Calculated properties

Calculations on In2Ag4Ca3 (space group C2/m, #12) with DFT (PBEsol) yield a volume of 24 Å³ per atom. Calculations on Au6BBi2 (space group Fm-3m, #225) with TM yield a volume of 19 Å³ per atom. With r2SCAN+rVV10, we obtain for Ni3CoV4Si4 (space group Pmm2, #25) a volume of 13 Å³ per atom. With PET-MAD-S 1.6 (machine-learned potential), we obtain for Al2O3 (space group Pna2_1, #33) a volume of 9 Å³ per atom. Experiment gives Al2O3 (Pna21) a volume of 9.03 Å³/atom (diffraction). Calculations on SnNi2La2SiAs2 (space group P4mm, #99) (biaxially strained by -0.5% in the (001) plane) with DFT (r2SCAN) yield a volume of 22 Å³ per atom. Calculations on Co4YNaO8 (space group F-43m, #216) (biaxially strained by -3% in the (001) plane) with DFT (PBEsol) yield a volume of 10 Å³ per atom. With DFT (r2SCAN), we obtain for InGa4As3Bi2 (space group R3m, #160) a volume of 28 Å³ per atom. With DFT (PBEsol), we obtain for TiPdGe (space group Pnma) (at 10 GPa) a volume of 14 Å³ per atom. Experiment gives TiPdGe (P-62m) at ambient pressure a volume of 15.52 Å³/atom (293 K, diffraction). Calculations on CdRuBa2O6 (space group Fm-3m, #225) with BEEF-vdW yield a volume of 15 Å³ per atom. With CHGNet 0.3.0 (machine-learned potential), we obtain for LiAs3O8 (space group C2/m, #12) (biaxially strained by +3% in the (001) plane) a volume of 13 Å³ per atom. With MACE-MPA-0 (machine-learned potential), we obtain for MgCrGaO4 (space group Imma) (remark: not the ground state) a volume of 11 Å³ per atom. Calculations on Xe (space group Fm-3m, #225) with SevenNet-l3i5+D3(BJ) (machine-learned potential) yield a volume of 62 Å³ per atom. With hybrid DFT (HSE06), we obtain for Ni3Mn3Sc5Mg (space group Imm2, #44) (remark: doubtful) a volume of 18 Å³ per atom. With DFT (PBEsol), we obtain for Sc6Y2SbAs7 (space group Imm2, #44) a volume of 21 Å³ per atom. Calculations on CsCl-type ZrCu with PET-OMat-S (machine-learned potential) yield a volume of 17 Å³ per atom. With rev-vdW-DF2, we obtain for Mo2S2SeTe (space group P3m1, #156) (biaxially strained by -2% in the (0001) plane) a volume of 19 Å³ per atom. With MEAM (force field), we obtain for Ni3Mn2 (space group R-3m, #166) (biaxially strained by -2.4% in the (10-10) plane) a volume of 11 Å³ per atom. Calculations on Sn3Ge12Pb (space group P3m1) with BLYP yield a volume of 30 Å³ per atom. Calculations on MoV2Se6 (space group P-6m2, #187) (uniaxial strain ε = -1% along [11-20]) with rev-vdW-DF2 yield a volume of 21 Å³ per atom. With hybrid DFT (HSE06), we obtain for Ti2Ta (space group Fd-3m, #227) a volume of 17 Å³ per atom. With PET-OMat-S (machine-learned potential), we obtain for VTa2TiC3 (space group R3m, #160) a volume of 12 Å³ per atom. With DFT (PBEsol), we obtain for RuMoNb6 (space group Fmmm, #69) a volume of 17 Å³ per atom. Calculations on C22H18N4O6S2 (space group P21/c) (+1.5% uniaxial strain along [100]) with HSE06+D3 yield a volume of 10 Å³ per atom. In the lab, unstrained C22H18N4O6S2 (P21/c) shows a volume of 9.99 Å³/atom (123 K, diffraction). With DFT (r2SCAN), we obtain for CdKCO3F (space group P-6m2, #187) a volume of 14 Å³ per atom. Experiment gives it a volume of 14.44 Å³/atom (293 K, diffraction). With DFT (r2SCAN), we obtain for Ni3Pd2PtCo4 (space group P4mm, #99) (at 10 GPa) a volume of 12 Å³ per atom. With rVV10, we obtain for C8H12Se4 (space group P-1, #2) a volume of 12 Å³ per atom. Calculations on LaZnGa2Al4 (space group P4/mmm) with PBEsol+D3 yield a volume of 19 Å³ per atom. With DFT (r2SCAN), we obtain for CoOsZr2 (space group R-3m, #166) (biaxially strained by +1.5% in the (110) plane) (remark: not the ground state) a volume of 17 Å³ per atom. With DFT (PBEsol), we obtain for SiGe7 (space group P-4m2, #115) (uniaxial strain ε = -3% along [001]) a volume of 22 Å³ per atom. With MACE-MPA-0 (machine-learned potential), we obtain for BiGaO2 (space group C2/m, #12) a volume of 15 Å³ per atom. With AM05, we obtain for TaSTe (space group F-43m, #216) a volume of 24 Å³ per atom. With DFT (r2SCAN), we obtain for Zr4PSe5 (space group C2/m, #12) (biaxially strained by +1.6% in the (001) plane) a volume of 24 Å³ per atom.